Calculations on PbCl$_2$ (space group P4$_2$/mnm) (in the CaCl$_2$ lattice) with DFT-PBE yield a m$_h$* (harmonic average over directions) of 1.010 mₑ.
Calculations on Cs$_2$SnGeI$_6$ (space group P4/mmm) with PBEsol0 yield a calculated band gap of 1.02 eV. Measurements on Cs2SnGeI6 (alloy, R3m) find a band gap of 1.5 eV (film, optical absorption).
With MACE-MPA-0 (machine-learned potential), we obtain for SrCaZr$_2$O$_6$ (space group I$\bar{4}$2m) a lowest ω$_{opt}$(Γ) (< 0 if imaginary) of -134.9 cm^-1.
Calculations on Sr$_3$NbRu$_2$O$_9$ (space group Cmmm) with DFT-PBE yield a cell length a of 5.648 Å, a b-axis length of 16.96 Å, a cell length c of 4.003 Å, a density ρ of 6.078 g/cm³, an average nearest-neighbor distance ⟨d$_{NN}$⟩ of 2.139 Å and a minimum distance from O to its nearest neighbors of 1.971 Å.
With DFT-PBEsol, we obtain for Zn$_4$SSe$_3$ (space group Pm) (remark: doubtful: it relaxed to a cell whose proportions differ from the given one's by over 8%) a volume of 21.5 A^3/atom.
Calculations on ZnCrFeO$_4$ (space group Imma) with PBE+U yield a maximum spin magnetic moment on a single atom of 4.290 μB.
Calculations on Ti8C5 (space group R-3m) (at 4 GPa) with DFT-PBE yield a volume of 12.1 A^3/atom.
With DFT-PBE, we obtain for PdCu$_2$AuSn$_2$ (space group I4mm) a volume of 17.9 A^3/atom.
Calculations on corundum-type Mg$_4$Ta$_2$O$_9$ ((11$\bar{2}$0)-plane biaxial strain: +1.5%) with rSCAN yield a calculated E$_g$^dir of 4.771 eV.
Calculations on Pb$_4$SSe$_3$ (space group Pmm2) (initial symmetry Pmm2) with DFT (LDA) (remark: doubtful: it includes the strain energy of another functional's geometry) yield a formation energy from the elements of -0.52 eV per atom.
With DFT (r2SCAN), we obtain for TiMnGa$_2$ (space group Cmmm) a density of states within about 0.2 eV of the Fermi energy of 0.553 states/eV per atom, a spin polarization around the Fermi energy of 8.36 % and a maximum spin magnetic moment on a single atom of 3.196 μB.
With CHGNet 0.3.0 (machine-learned potential), we obtain for LaIr$_5$ (space group P6/mmm) a volume of 18.2 A^3/atom. In the lab, it shows a volume of 17.63 Å³/atom (diffraction).
With DFT-PBEsol, we obtain for Li$_2$CuTeS$_3$I (space group Cm) ((010)-plane biaxial strain: -1%) a calculated band gap of 1.01 eV.
With DFT-PBE, we obtain for Y$_2$PN (space group P4/mmm) a c$_{44}$ of 68.12 GPa, a Voigt-Reuss-Hill Poisson ratio ν$_{VRH}$ of 0.202, a longitudinal acoustic velocity (polycrystalline average) of 6.571 km/s, an aggregate shear-wave velocity V$_S$ of 4.016 km/s and a Θ$_D$ (elastic) of 494.8 K.
With DFT-PBE, we obtain for Fe$_7$Co (space group P2/m) a formation energy from the elements of -0.01 eV per atom.
Calculations on BaSi$_6$N$_8$ (space group Imm2) ((100)-plane biaxial strain: -1%) with HSE06@PBE yield a calculated band gap of 4.62 eV.
Calculations on Ti$_3$Cr$_3$Al$_2$C$_4$ (space group P3m1) with DFT-PBE yield a volume of 11.6 A^3/atom.
With DFT (r2SCAN), we obtain for CrFeCo$_2$N$_4$ (space group Cm) ((001)-plane biaxial strain: -1%) a cell length a of 9.827 Å, a b-axis length of 2.972 Å, a cell length c of 5.266 Å, a density ρ of 6.166 g/cm³, an average nearest-neighbor distance ⟨d$_{NN}$⟩ of 1.797 Å and a minimum distance from N to its nearest neighbors of 1.755 Å.
Calculations on Cr$_7$MoN$_8$ (space group Cm) ((001)-plane biaxial strain: +1.5%) with MACE-MPA-0 (machine-learned potential) yield a volume of 8.6 A^3/atom.
With revPBE, we obtain for a nanosheet of TaSnS$_2$Se$_2$ (in-plane strain: -1.6%, biaxial) a vacuum work function of 5.09 eV.
Calculations on cubic BN with HSEsol yield a calculated E$_g$^dir of 10.49 eV. In experiments on BN (hexagonal (layered), P63/mmc), the smallest direct gap is 6.42 eV (film, 300 K, photocurrent excitation spectroscopy).
With DFT-PBE, we obtain for HfW$_2$N$_3$ (space group P$\bar{3}$m1) a formation energy from the elements of -0.44 eV per atom.
Calculations on InGaSe2 (space group P3m1) with r²SCAN+D3(BJ) yield a cell length a of 3.880 Å, a cell length c of 33.12 Å, a density ρ of 5.268 g/cm³, an average nearest-neighbor distance ⟨d$_{NN}$⟩ of 2.547 Å, a minimum distance from Se to its nearest neighbors of 2.494 Å and a d$_{max}$ from Se to its first coordination shell of 2.613 Å.
Calculations on rock-salt ScAs (space group Fm-3m) with DFT (LDA) yield an incompressibility of 100 GPa.